compound & space group & case & functional & remark & result & experimental value \\
\hline
Cu2ZnHfS4 & P-42m & - & DFT-r2SCAN & - & crystal density 5.268 g/cc; ⟨d$_{NN}$⟩ 2.323 Å; lattice parameter along the a axis 5.442 Å; c-axis lattice parameter 5.314 Å; average nearest-neighbor distance at the 4-coordinate Hf site 2.406 Å & - \\
CsRbCu$_4$Cl$_4$I$_2$ & Pm & - & DSH & - & calculated direct band gap 5.221 eV & - \\
1T-HfSe$_2$ & - & - & GW (G₀W₀@HSE06) & - & calculated bandgap 1.45 eV & band gap 1.1 eV \\
Pt2In3 & P-3m1 & -3% uniaxial strain along [11-20] & vdW-DF & - & calculated bandgap 0.00 eV & - \\
InGa$_2$Se$_3$ & C2/m & - & HSE06+D3(BJ) & - & calculated bandgap 1.83 eV & - \\
ZrSnS2Se2 & - & sheet, +0.5% biaxial strain in its plane & DFT-r2SCAN & - & ⟨d$_{NN}$⟩ 2.606 Å; thickness excluding van der Waals radii 3.182 Å; shortest center-to-vertex distance in the S coordination polyhedron 2.539 Å; distance from S to its farthest first-shell neighbor 2.698 Å & - \\
hexagonal WC & - & +2.4% axial strain in the [1$\bar{1}$00] direction & HSEsol & - & atomic volume 10.3 Å3/atom & unstrained WC (P-6m2): volume 10.32 Å³/atom (diffraction) \\
CrB-type MoB & - & under biaxial strain of +0.5% in the (100) plane & TASK & - & density of states within about 0.2 eV of the Fermi energy 0.410 states/eV per atom; average Fermi velocity 6.205 10⁵ m/s & - \\
Li$_2$CuSbS$_4$ & Pc & under biaxial strain of +2% in the (001) plane & DFT-PBEsol & - & optical absorption threshold at 10 per micron 1.436 eV; reflectance (589 nm) 17.78 %; refractive index at 589 nm 2.272; imaginary refractive index (589 nm) 0.589; refractive index at 193 nm 1.864; imaginary refractive index (193 nm) 1.739 & - \\
PdHgCu$_3$ & C2/c & - & MACE-MPA-0 (machine-learned potential) & - & lowest ω$_{opt}$(Γ) (< 0 if imaginary) 28.76 cm-1 & - \\
Ni2GaSnAl & P21/m & - & SevenNet-l3i5 (machine-learned potential) & - & ΔH$_f$ -0.41 eV atom⁻¹ & - \\
CoCu$_6$ & R$\bar{3}$m & - & vdW-DF2 & - & density of states within about 0.2 eV of the Fermi energy 0.455 states/eV per atom; spin polarization near the Fermi level -29.30 %; maximum local spin moment 1.409 μB & - \\
Sc$_2$OsPd & P4/mmm & - & DFT-r2SCAN & - & atomic volume 17.1 Å3/atom & - \\
Sn5SeTe4 & R-3m & - & MACE-MPA-0 (machine-learned potential) & - & ΔH$_f$ -0.33 eV atom⁻¹ & - \\
TiPt$_8$ & I4/mmm & - & vdW-DF-cx & doubtful: it includes the strain energy of another functional's geometry & ΔH$_f$ -0.47 eV atom⁻¹ & - \\
Mn$_6$GaSn & P4/mmm & - & DFT-HSE06 & not the ground state; doubtful & ΔH$_f$ 0.00 eV atom⁻¹ & - \\